Calculated properties

* YGaF6 [Fm-3m], (001) surface, 12.2 Å film: r2SCAN+D3(BJ)-ATM E_surf 0.78 J/m²
* Sn2SiGe3 [Pmm2], N substituting for Ge (next to 2 Ge and 2 Si), 1 in 12: r2SCAN meta-GGA unit-cell parameter a 3.985 angstrom, unit cell dimension b 12.34 angstrom, lattice parameter c 6.164 angstrom, ⟨dNN⟩ (dopant site, 4-fold coordination) 2.340 angstrom, volume change per atom -3.258 %
* tetragonal Au2In2BiSb [#115]: r2SCAN+rVV10 DOS within ~0.4 eV of EF 0.372 states/eV per atom
* tetragonal RuNi4Al5(110) slab [#123], 4.1 Å film: HSE06 hybrid DFT theoretical band gap Eg 0.00 eV
* triclinic BaSr2CrF8 [#2]: HSE06 hybrid DFT unit-cell parameter a 4.238 angstrom, unit cell dimension b 5.831 angstrom, lattice parameter c 8.240 angstrom, crystal density 4.247 g/cm³, average distance from each atom to its closest neighbor 2.251 angstrom, minimum atomic pair distance r_min 1.968 angstrom
* Cs2CuMnCl6 [I4/mmm], (100) surface, 3.6 Å film: PBEsol+SOC total magnetic moment per atom 0.40 Bohr magnetons per atom
* As3SeS2Cl3 [R3]: HSE06+D3(BJ) theoretical band gap Eg 1.88 eV
* LaRhPdGa2 [I-4m2], Au substituting for Pd, 1 in 5: r2SCAN meta-GGA energy of substitution 0.65 eV
* orthorhombic Ti2NbSn [#63]: PET-OMat-S (machine-learned potential) min. optical phonon freq. at Γ (imag. as negative) 90.64 cm-1
* ThIrAl [P31m], Ru substituting for Ir (next to 3 Al and 6 Th), 1 in 9: DFT-LDA (remark: doubtful: it includes the strain energy of another functional's geometry) energy of substitution 0.98 eV
* Gd2AgZn [P4/mmm], (110) surface, 5.1 Å film: PBEsol+U+SOC DOS within ~0.2 eV of EF 1.246 states/eV per atom, maximum local spin moment 7.093 μB, maximum on-site orbital magnetic moment (absolute value) 0.016 μB
* fluorite-type PtAl2: DFT (PBEsol) volume 17.1 A^3/atom; vs expt.: volume = 17.20 Å³/atom (diffraction)
* tetragonal CuAlSe2 [#84], Zn atom occupying a Cu lattice site, 1 in 8: DFT-LDA total spin magnetic moment of the cell 1 μB, maximum local spin moment 0.465 μB
* cubic CaPb3 [#221]: SCAN+rVV10 (remark: doubtful) DOS within ~0.4 eV of EF 0.481 states/eV per atom
* monoclinic RuPtO4(010) slab [#14], 6.7 Å film: DFT (PBEsol) workfunction 6.17 eV
* cubic GdAuCu4 [#216], neutral Cu-on-Au antisite, 24-atom cell: HSE06 hybrid DFT DOS within ~0.4 eV of EF 0.365 states/eV per atom, spin polarisation in the vicinity of the Fermi level -11.98 %, total spin magnetic moment of the cell 29.22 μB, maximum local spin moment 7.111 μB
* trigonal Zr3Ta2AlC2 [#156]: r2SCAN+rVV10+SOC DOS within ~0.4 eV of EF 0.578 states/eV per atom
* TaW3S5Te3 [Pm], Se substituting for S (site 2 of 5), 1 in 10: r2SCAN-L DOS within ~0.4 eV of EF 0.336 states/eV per atom
* Mn2Ga5 [P4/mbm], (100) surface, 13.0 Å film: DFT-LDA total magnetic moment per atom 0.64 Bohr magnetons per atom
* tetragonal TaWMo2(110) slab [#123], 4.5 Å film: r2SCAN+SOC workfunction 4.53 eV
* orthorhombic BaTeI [#71]: r2SCAN+D4+SOC effective mass of electrons 0.42 m0
* trigonal BaTa2O6 [#162], Ru atom occupying a Ta lattice site, 16.7% Ru: vdW-DF2 total spin magnetic moment of the cell 3 μB, maximum local spin moment 1.934 μB
* cubic SrTl(110) slab [#221], 8.5 Å film: r2SCAN+D3(BJ) E_surf 0.70 J/m²
* monoclinic Hf4AlGe7 [#5], Zn atom occupying an Al lattice site, 1 in 4: DFT (PBEsol) energy of substitution 0.36 eV